DFT results

Ag3In (Pm-3m, No. 221), lattice parameters set to Cd3In values by PBEsol (remark: doubtful) → average band velocity magnitude at E_F 11.05 10⁵ m/s
Ba3Ru2O7 (I4/mmm, No. 139) by LDA (remark: doubtful) → net magnetic moment μ 0.02 Bohr magnetons per atom
Ti3FeSi4 (R3, No. 146), lattice parameters set to Mn3FeSi4 values by PBE → mean distance to the closest neighbouring atom 2.311 Å, average distance from the Ti site to its 13 nearest neighbors 2.581 Å
GaAlO3 (R32, No. 155), biaxial ε_∥ = +1.5%, (0001) plane by LDA → E(ε) − E(0) 6.784 meV per atom, ⟨σ_∥⟩ (tension positive) 7.870 GPa
ordered Hf0.5Ti0.5O2 (I4_1/amd, No. 141), lattice parameters set to HfSiO4 values by PBEsol → mean distance to the closest neighbouring atom 1.785 Å, average distance from the Ti site to its 4 nearest neighbors 1.738 Å
HfNbC2 (P4/mmm, No. 123), biaxial ε_∥ = -0.8%, (100) plane by r²SCAN → average volume per atom 11.7 Å³/atom
Sr2HfRuO6 (C2/m, No. 12) by MACE-MPA-0 (machine-learned potential) → minimum optical phonon frequency ω_min at the Γ point (imaginary modes negative) 55.53 cm^-1
ordered Ge0.5Sn2.5N4 (Pm, No. 6) by PBEsol (remark: doubtful: it includes the strain energy of another functional's geometry) → ΔE_f 0.18 eV atom⁻¹
4H-SiC, pressure: 3 GPa by GFN1-xTB (tight binding) → computed energy gap 2.41 eV; vs expt.: SiC (4H, P63mc) at ambient pressure: band gap = 3.2 eV (scanning tunnelling spectroscopy)
W2Mo2S7Se (P3m1), +2% biaxial strain in the (0001) plane, other dimensions held by PBE+D3(BJ) (remark: doubtful: the gap is so narrow that the bands may be inverted) → electron band mass 0.61 m_0
Ga3Al3As5Sb (P3m1, No. 156), biaxial ε_∥ = -2%, (0001) plane by PET-OMat-S (machine-learned potential) → E(ε) − E(0) 8.652 meV per atom, ⟨σ_∥⟩ (tension positive) -2.881 GPa
MgV2O6 (C2/m), at 2.5 GPa by PBE (remark: doubtful) → directionally averaged hole effective mass (harmonic mean) 3.642 m_0
WS2, 2D sheet, strained -2% along both in-plane axes by PBE → minimum optical phonon frequency ω_min at the Γ point (imaginary modes negative) 287.3 cm^-1
ZnGeN2 (P3m1), +0.8% biaxial strain in the (10-10) plane by PBE → average volume per atom 12.1 Å³/atom; vs expt.: unstrained ZnGeN2 (Pna21): volume = 11.40 Å³/atom (diffraction)
Ag3Br2I (P-6m2) by PBEsol → average volume per atom 24.7 Å³/atom
ordered GeS0.25Se0.75 (P2_1, No. 4), +2.4% uniaxial deformation along [010], cell otherwise fixed by rev-vdW-DF2 → mean distance to the closest neighbouring atom 2.546 Å, shortest Ge–X distance (X in the first shell) 2.462 Å, maximum first-shell bond length around germanium 2.621 Å
Cu5As (R32, No. 155) by SevenNet-l3i5 (machine-learned potential) → bulk modulus 131 GPa
Ba2Mg2NiF10 (C2/m, No. 12) by r²SCAN → net magnetic moment μ 0.13 Bohr magnetons per atom
FeCo6Pt (P4/mmm, No. 123), biaxial ε_∥ = -0.75%, (110) plane by PET-OMat-S (machine-learned potential) → average volume per atom 11.5 Å³/atom
tetragonal perovskite SrRuO3 (I4/mcm, No. 140), uniaxial strain ε = +2% along [110] by PBE → a-axis length 5.607 Å, unit-cell edge length c 7.990 Å, theoretical density 6.259 g/cm3, mean distance to the closest neighbouring atom 2.118 Å, shortest O–X distance (X in the first shell) 1.993 Å, maximum first-shell bond length around oxygen 2.035 Å; vs expt.: unstrained SrRuO3 (orthorhombic perovskite, Pnma): density = 6518 kg/m³, or 6.518 g/cm³
PtNi3GeSi3 (Pm, No. 6), biaxial ε_∥ = -1.2%, (001) plane by PBE → a-axis length 5.284 Å, unit-cell edge length b 3.411 Å, unit-cell edge length c 5.885 Å, theoretical density 8.266 g/cm3, mean distance to the closest neighbouring atom 2.334 Å, shortest Si–X distance (X in the first shell) 2.262 Å
BaCaTi2O6 (P4/mmm, No. 123), uniaxial strain ε = +0.5% along [110] by r²SCAN → a-axis length 3.938 Å, unit-cell edge length c 7.838 Å, theoretical density 5.042 g/cm3, mean distance to the closest neighbouring atom 2.107 Å, shortest Ba–X distance (X in the first shell) 2.776 Å, maximum first-shell bond length around barium 2.855 Å
Si2COS (Cc, No. 9), uniaxial strain ε = -1.6% along [010] by PBE0@PBE → computed lowest direct band-gap energy E_dir 4.711 eV
Hf3VO8 (P-4m2, No. 115) by CHGNet 0.3.0 (machine-learned potential) (remark: without LO-TO splitting) → highest Γ-point phonon frequency 673 cm^-1
CdSrF2I2 (R-3m, No. 166) by PBEsol → ΔE_f -2.24 eV atom⁻¹
ordered CaBr1.5Cl0.5 (Pm, No. 6) by MACE-MPA-0 (machine-learned potential) → average volume per atom 32.9 Å³/atom
B3 HfN, pressure: 5 GPa by PBEsol → near-Fermi-level density of states (DOS, window half-width ≈ 0.2 eV) 0.309 states/eV per atom, enthalpy difference with respect to the P63/mmc structure 426.6 meV per atom
Ta2W3N5 (Cm, No. 8), biaxial ε_∥ = -1.5%, (010) plane by MACE-MPA-0 (machine-learned potential) → average volume per atom 10.1 Å³/atom
HgCd3S4 (Cm) by SevenNet-0 (machine-learned potential) → ΔE_f -0.51 eV atom⁻¹
TiGa3 (Pm-3m) by SCAN → average volume per atom 15.3 Å³/atom; vs expt.: TiGa3 (I4/mmm): volume = 15.75 Å³/atom (diffraction)
InB5N3P3 (P3m1, No. 156) by rev-vdW-DF2 → near-Fermi-level density of states (DOS, window half-width ≈ 0.4 eV) 0.243 states/eV per atom
PbNbAsO6 (P312, No. 149) by PBE (remark: doubtful) → average ε_∞ 5.173, static refractive index n(0) averaged over directions 2.274